First-principles data

Crystal & Space group & Functional & Shear modulus [GPa] & Elastic modulus (E) [GPa] & Poisson ratio (ν) & Density ρ [g/cm3] & Hydrostatic bulk modulus [GPa] & Universal elastic anisotropy index & expt. \\
\hline
tetragonal ZrGeO$_{4}$ & I4$_{1}$/a, #88 & r2SCAN meta-GGA & 97.6 & 256 & 0.31 & 6.02 & 225 & 0.30 & bulk modulus = 238 GPa (high-pressure angle-dispersive powder X-ray diffraction) \\